First-principles data

Task: estimate the G₀W₀@r²SCAN result for rhombohedral Al4ZnON4 (R3m).
Answer: minimum over k of E_c(k) − E_v(k) in r2SCAN-based G0W0 4.96 eV and G₀W₀/r²SCAN gap difference E_g(direct) − E_g(fundamental) 0.00 eV

Task: estimate the G₀W₀@r²SCAN result for hexagonal SiP (P6_3/mmc).
Answer: minimum over k of E_c(k) − E_v(k) in r2SCAN-based G0W0 2.71 eV and G₀W₀/r²SCAN gap difference E_g(direct) − E_g(fundamental) 1.20 eV
Measurements on SiP (Cmc21) find a band gap of 1.71 eV.